DFT results

| crystal | space group | case | functional | remark | result | experimental value |
|---|---|---|---|---|---|---|
| Hf6TiN7 | R-3 | neutral Hf vacancy, 28-atom cell | DFT-r2SCAN | - | mean outward relaxation of the nearest neighbours around the defect 0.093 Å; largest atomic shift in the host crystal 0.148 Å | - |
| Zr3TiTa2Ge4 | No. 38 | - | DFT-r2SCAN | - | mean bond length at the Zr site for 6-fold coordination 2.790 Å | - |
| Mg4La4N4S3O | Cm | - | DFT-r2SCAN | doubtful: the cell and its end members may not have kept one structure | mixing enthalpy with respect to Pmc21 MgLaNO and Pmc21 MgLaNS 75.22 meV atom⁻¹ | - |
| BeB2C2 | No. 59 | neutral interstitial Li atom (Li_{i}), 40-atom cell | rev-vdW-DF2 | - | computed electronic gap between occupied and empty levels 0.000 eV | - |
| Ti3Se4(010) slab | No. 12 | 6.9 Å film | DFT-PBEsol | - | computed bandgap 0.00 eV | bulk Ti3Se4 (C2/m): band gap 0 eV (metallic, no gap) |
| Ca2HfPbO6 | No. 14 | - | DFT-PBEsol | - | min. optical phonon freq. at Γ (imag. as negative) 64.16 cm^-1 | - |
| Hf2PtNiSi2 | No. 160 | - | DFT (LDA) | - | hole eff. mass (directional harmonic avg.) 0.716 m₀ | - |
| RbKN4(010) slab | No. 12 | 8.9 Å film | DFT-HSE06 | - | work function 1.08 eV | - |
| IrZn2Ge(0001) slab | No. 194 | 4.1 Å film | r2SCAN+rVV10 | - | D(E) averaged from about 0.2 eV below to about 0.2 eV above E_F 0.190 states/eV per atom | - |
| SrScSb | P4/nmm | - | MS-B86bl | - | D(E) averaged from about 0.4 eV below to about 0.4 eV above E_F 0.985 states/eV per atom | - |
| FeNb2S6 | No. 12 | two-dimensional (2D) nanosheet, 1 layer | rVV10 | - | computed bandgap 0.00 eV | - |
| Ag9Cu(110) slab | No. 47 | 4.6 Å film | DFT-r2SCAN | - | work function 4.56 eV | - |
| Pd3Se | No. 82 | - | PET-OMAD-S (machine-learned potential) | without LO-TO splitting | highest-frequency Γ mode without LO–TO splitting 218 cm^-1 | - |
| TiAl5(010) slab | No. 12 | 8.5 Å film | rev-vdW-DF2 | - | D(E) averaged from about 0.2 eV below to about 0.2 eV above E_F 0.527 states/eV per atom | - |
| NbW3S3Se5 | No. 8 | - | rMS-RPBEl | - | D(E) averaged from about 0.4 eV below to about 0.4 eV above E_F 0.301 states/eV per atom | - |
| Cu2CdSnSSe3 | No. 8 | Te-for-Se substitution (Te_{Se}) (site 2 of 2), 1 in 12 | SG4 | doubtful: it includes the strain energy of another functional's geometry | substitution energy E_sub 0.50 eV | - |